Crystal  Symmetry  System  Theory  Remark  Theoretical band-gap energy [eV]  experiment
sulphur  No. 152  -  HSE06  -  2.7  S (native sulfur, Fddd): band gap 2.6 eV (approximate)
ScAgO3  P63cm  -  HSE06  -  0.4  -
trigonal tellurium  -  pressure: 3 GPa  r2SCAN+rVV10  doubtful: so small a gap may close between the k-points  0.0  Te (P3121) at ambient pressure: band gap 0.33 eV
HfTiTe4  Pc  -  TPSS  -  0.0  -
ordered Mg0.5Zn0.5O  No. 25  -  HSE06@PBE  -  3.3  Mg0.5Zn0.5O (alloy): band gap 4.5 eV (film)
NiPtAl5  No. 160  -  PBEsol  -  0.0  -
Mo3ReS8  No. 187  -  PBEsol  -  0.0  -
HfPtSe4  No. 10  biaxially strained by +2.4% in the (100) plane  rev-vdW-DF2  -  0.0  -
zirconium dioxide  No. 29  pressure: 7.5 GPa  r2SCAN  -  4.5  ZrO2 (phase not stated): band gap 5.8 eV (gate oxide)
Ni3Ag3Sn2  No. 38  -  r2SCAN  -  0.0  -
Al2PCl2Br  No. 10  sheared by +4.5% between the [001] and [010] axes  PBE+D3(BJ)  doubtful: the cell may not be fully relaxed  1.9  -
ordered InP0.5Sb0.5  No. 115  sheared by +3.6% between the [100] and [001] axes  PBE+D3(BJ)  doubtful: the gap is so narrow that the bands may be crossed or inverted  0.0  -